Calculated properties

matlockite-type SrFBr (P4/nmm) / RPBE / calculated widest gap in the density of states around E$_{F}$ 5.060 eV / calculated HOMO-LUMO energy gap ΔE$_{HL}$ 5.060 eV
MgCdTe2 (P-4m2), S substituting for Te, 1 in 16 / DFT (LDA) / calculated widest gap in the density of states around E$_{F}$ 1.115 eV / calculated HOMO-LUMO energy gap ΔE$_{HL}$ 1.115 eV
ordered Al$_{0.75}$In$_{0.25}$N (P-43m), neutral indium-site vacancy, 32-atom cell / r2SCANh / calculated widest gap in the density of states around E$_{F}$ 1.425 eV / calculated HOMO-LUMO energy gap ΔE$_{HL}$ 1.393 eV / total spin magnetic moment of the cell 3 μ_B / max. atomic spin moment m$_{s}$ 0.489 μ_B
Zn$_{3}$Al$_{2}$S$_{6}$ (R3) / DFT-PBEsol / calculated widest gap in the density of states around E$_{F}$ 2.590 eV / calculated HOMO-LUMO energy gap ΔE$_{HL}$ 2.590 eV
cubic gallium nitride / r2SCAN+D3(BJ) / calculated widest gap in the density of states around E$_{F}$ 2.095 eV / calculated HOMO-LUMO energy gap ΔE$_{HL}$ 2.095 eV; vs observed: band gap 3.24 eV (zincblende, 300 K, direct)
Li$_{2}$Co$_{3}$NbO$_{8}$ (R-3m) / hybrid DFT (HSE06) / calculated widest gap in the density of states around E$_{F}$ 3.639 eV / calculated HOMO-LUMO energy gap ΔE$_{HL}$ 3.639 eV
SrAl$_{2}$B$_{2}$O$_{7}$ (R32), neutral oxygen-site vacancy (2-fold site), 36-atom cell / HSE06@PBE / calculated widest gap in the density of states around E$_{F}$ 4.754 eV / calculated HOMO-LUMO energy gap ΔE$_{HL}$ 4.754 eV
GST124, two-dimensional crystal / PBE0@PBE / calculated widest gap in the density of states around E$_{F}$ 1.212 eV / calculated HOMO-LUMO energy gap ΔE$_{HL}$ 1.212 eV
rhombohedral barium titanate, nitrogen dopant on an oxygen site, 16.7% N / hybrid DFT (HSE06) / calculated widest gap in the density of states around E$_{F}$ 0.840 eV / calculated HOMO-LUMO energy gap ΔE$_{HL}$ 0.000 eV / total spin magnetic moment of the cell 1 μ_B / max. atomic spin moment m$_{s}$ 0.650 μ_B; vs observed: BaTiO3 (perovskite): band gap 3.2 eV (approximate, undoped)
AlGaZnO$_{4}$ (R3m), nitrogen dopant on an oxygen site (next to 3 Ga), 6.25% N / DFT-PBE / calculated widest gap in the density of states around E$_{F}$ 1.316 eV / calculated HOMO-LUMO energy gap ΔE$_{HL}$ 0.348 eV
SnZnSSe (R3m), neutral selenium-site vacancy, 28-atom cell / GLLB-SC / calculated widest gap in the density of states around E$_{F}$ 0.903 eV / calculated HOMO-LUMO energy gap ΔE$_{HL}$ 0.903 eV
In$_{3}$Ga$_{2}$AlP$_{6}$ (P3m1), germanium dopant on a phosphorus site (site 3 of 6), 5.56% Ge / DFT (LDA) / calculated widest gap in the density of states around E$_{F}$ 0.220 eV / calculated HOMO-LUMO energy gap ΔE$_{HL}$ 0.000 eV
half-Heusler ScPtSb (F-43m), Ni substituting for Pt, 1 in 8 / DFT-PBEsol / calculated widest gap in the density of states around E$_{F}$ 0.489 eV / calculated HOMO-LUMO energy gap ΔE$_{HL}$ 0.489 eV
tarbuttite (HZn$_{2}$PO$_{5}$), copper dopant on a zinc site (site 1 of 2), 1 in 8 / HSE03 (remark: doubtful) / calculated widest gap in the density of states around E$_{F}$ 3.786 eV
zinc-blende gallium antimonide (F-43m), silicon dopant on an antimony site, 1 in 16 / PW91 / calculated widest gap in the density of states around E$_{F}$ 0.258 eV / calculated HOMO-LUMO energy gap ΔE$_{HL}$ 0.000 eV; vs observed: undoped GaSb (zinc blende, F-43m): band gap 0.81 eV (0 K, low-temperature photoluminescence)
Cd2SeTe (R3m), V substituting for Cd (next to 3 Se and 1 Te), 1 in 14 / DFT-PBEsol (remark: doubtful: the moment doesn't fit the electron count, so bands are partly filled on this k-mesh) / calculated widest gap in the density of states around E$_{F}$ 0.267 eV / calculated HOMO-LUMO energy gap ΔE$_{HL}$ 0.000 eV